Computed values

H2CdO2 (P-3m1, #164), neutral V_Cd, 45-atom supercell, -1.6% in-plane biaxial strain, (0001)-oriented in the ordered crystal's frame; PBE+D3; computed max. energy gap near E_F: 1.880 eV; computed ε(lowest unoccupied) − ε(highest occupied): 0.000 eV; vs expt.: H2CdO2 (P-3m1): band gap 4.45 eV (nanostructure, 40 nm, optical absorption)
InGaN2 (Cm); DFT (PBE); volume: 13.8 Å^3/atom